At the SCAN level, the Mo-Ir-Rh compound Mo$_{2}$IrRh (Cmmm) shows a volume of 14 Å3/atom. At the r²SCAN level, In$_{2}$CdTe$_{2}$Se$_{2}$ (C2) shows a volume of 33 Å3/atom. According to r²SCAN+SOC, Ti$_{4}$PAsBi$_{2}$ (P2/m) has a volume of 20 Å3/atom. At the HSE level, the Mn-Ni-Pt compound Mn$_{2}$NiPt$_{9}$ (P-3m1) (+0.8% biaxial strain parallel to (0001)) (remark: doubtful) shows a volume of 15 Å3/atom. At the SevenNet-l3i5 (machine-learned potential) level, La3Al4Ge2 (P-62m) shows a volume of 23 Å3/atom. At the r²SCAN level, strontium calcium iridium germanide (SrCaIr$_{4}$Ge$_{4}$) (Cmmm) (+1.5% biaxial strain parallel to (001)) shows a volume of 19 Å3/atom. According to r²SCAN, BeMgCd2Te4 (P-42m) has a volume of 31 Å3/atom. According to HSE, beryllium zinc sulfide (BeZn$_{4}$S$_{5}$) (I-4m2) (+2.4% biaxial strain parallel to (001)) has a volume of 19 Å3/atom. At the OFR2 level, Hf4Ti4BiAsSb2 (Amm2) shows a volume of 19 Å3/atom. Experimentally, TiAg (P4/mmm) has a volume of 17.17 Å³/atom (diffraction). According to LDA, the Ti-Ag compound TiAg (P-6m2) (superlattice with 1/1 periodicity) has a volume of 16 Å3/atom. At the r²SCAN level, CaLa2Zn (P4/mmm) (-1.6% biaxial strain in the (100) plane) shows a volume of 33 Å3/atom. At the PET-OMat-S (machine-learned potential) level, Ga$_{5}$In$_{2}$P$_{3}$Sb$_{4}$ (R3m) shows a volume of 28 Å3/atom. In the lab, unstrained TiSi2 (Fddd) shows a volume of 14.14 Å³/atom (diffraction). At the r²SCAN level, C54 titanium disilicide (+2% biaxial strain parallel to (010)) shows a volume of 14 Å3/atom. According to GGA-PBEsol, CSe2 (C2221) has a volume of 20 Å3/atom. At the SevenNet-l3i5 (machine-learned potential) level, magnesium lanthanum oxide (MgLa$_{3}$O) (Pm-3m) shows a volume of 27 Å3/atom. At the optB88-vdW level, lanthanum osmium silicide (LaOsSi$_{3}$) (I4mm) shows a volume of 19 Å3/atom. At the HSE level, lithium scandium rhodium antimonide (LiScRhSb) (F-43m) shows a volume of 16 Å3/atom. At the PET-OMat-S (machine-learned potential) level, Sr2CaPbTe4 (P2/m) shows a volume of 36 Å3/atom. At the optPBE-vdW level, the V-Rh-Zn-In compound V$_{4}$Rh$_{4}$ZnIn$_{3}$ (I4mm) shows a volume of 17 Å3/atom. At the GGA-PBEsol level, Na2BeGeSe3S (P1) (+1.5% biaxial strain in the (001) plane) shows a volume of 23 Å3/atom. At the PET-OMat-S (machine-learned potential) level, Ta3NiPt (Fmm2) shows a volume of 16 Å3/atom. At the LDA level, Sc4Ti2MgZnN2 (I4/mmm) shows a volume of 16 Å3/atom. At the PBEsol0 level, AlGa$_{3}$NAs$_{3}$ (Pmm2) shows a volume of 19 Å3/atom. According to LDA, the Mg-Au-Sn compound Mg$_{2}$AuSn (P4/mmm) has a volume of 20 Å3/atom. In the lab, RbLiF2 (C2/c) shows a volume of 15.92 Å³/atom (diffraction). At the GGA-PBEsol level, rubidium lithium fluoride (RbLiF$_{2}$) (Cmcm) shows a volume of 15 Å3/atom. According to LDA, mercury gallium selenide (HgGa$_{2}$Se$_{2}$) (C2/m) has a volume of 25 Å3/atom. At the MACE-MPA-0 (machine-learned potential) level, Pt8Pd3Au (C2/m) shows a volume of 16 Å3/atom. At the PET-OMat-S (machine-learned potential) level, VCo3Al2 (P4/mmm) (-1.2% uniaxial strain along [001]) shows a volume of 12 Å3/atom. According to HSE, nickel palladium zinc arsenide (NiPdZn$_{2}$As$_{2}$) (P-4m2) (uniaxial strain ε = +0.75% along [100]) has a volume of 16 Å3/atom. According to r²SCAN, strontium hexafluorogermanate (Fm-3m) (+1.2% biaxial strain parallel to (111)) has a volume of 19 Å3/atom. According to GGA-PBEsol, nickel gallium selenide (NiGa$_{2}$Se$_{4}$) (P-42m) has a volume of 22 Å3/atom. At the r²SCAN level, cadmium hafnium nitride (CdHf$_{3}$N$_{4}$) (Pm-3m) shows a volume of 12 Å3/atom.